{"compound": "tetragonal Fe2B", "space_group": "I4/mcm, no. 140", "method": "DFT (PBEsol)", "ΔEf [eV/atom]": -0.36, "measured": "formation enthalpy = -17 kcal/mol (298 K)"}
{"compound": "2-MnP4", "method": "DFT (PBEsol)", "ΔEf [eV/atom]": -0.47}
{"compound": "CeNiC2", "space_group": "Amm2, no. 38", "method": "PBE0", "ΔEf [eV/atom]": -0.34}
{"compound": "tetragonal BaMoO4", "method": "optB86b-vdW", "ΔEf [eV/atom]": -2.72, "measured": "formation enthalpy = -1550 kJ/mol (scheelite, tetragonal, powder, 298.15 K, solution calorimetry)"}
{"compound": "bixbyite In2O3", "method": "vdW-DF3-opt2", "ΔEf [eV/atom]": -1.74, "measured": "formation enthalpy = -926 kJ/mol (C-M2O3 type, 298 K)"}
{"compound": "chalcopyrite AgAlSe2", "method": "r2SCAN0", "ΔEf [eV/atom]": -0.86}
{"compound": "EuCdGeSe4", "space_group": "Ama2, no. 40", "method": "RPBE", "ΔEf [eV/atom]": -0.84}
{"compound": "perovskite BaSnO3", "method": "SCAN", "ΔEf [eV/atom]": -2.45}
{"compound": "Ruddlesden–Popper Sr3Ti2O7", "method": "HSEsol", "ΔEf [eV/atom]": -3.33}
{"compound": "green phase BaHo2CuO5", "method": "BLYP", "ΔEf [eV/atom]": -2.81}
{"compound": "cattierite (CoS2)", "method": "DFT (PBE)", "ΔEf [eV/atom]": -0.36, "measured": "formation enthalpy = -153 kJ/mol"}
{"compound": "rock-salt CrN", "method": "revPBE", "ΔEf [eV/atom]": -0.36, "measured": "formation enthalpy = -123 kJ/mol (fcc metal lattice, 298 K)"}